DFT results

MACE-MPA-0 (machine-learned potential) predicts that LuAlO3 [R32] has a cell volume per atom of 11.1 Å³ per atom.
PET-MAD-S 1.6 (machine-learned potential) predicts that gamma-cuprous bromide [F-43m, no. 216] (-0.8% uniaxial strain along [110]) has a cell volume per atom of 22.5 Å³ per atom. Measurements on unstrained CuBr (F-43m) find a volume of 23.09 Å³/atom (diffraction).
PET-OMAD-S (machine-learned potential) predicts that hafnium orthosilicate [Pmma, no. 51] has a cell volume per atom of 22.7 Å³ per atom. As measured, HfSiO4 (I41/amd) has a volume of 10.73 Å³/atom (diffraction).
PBEsol predicts that B1 indium(III) nitride (+0.8% uniaxial strain along [001]) has a cell volume per atom of 12.9 Å³ per atom. In the lab, unstrained InN (P63mc) shows a volume of 15.39 Å³/atom (diffraction).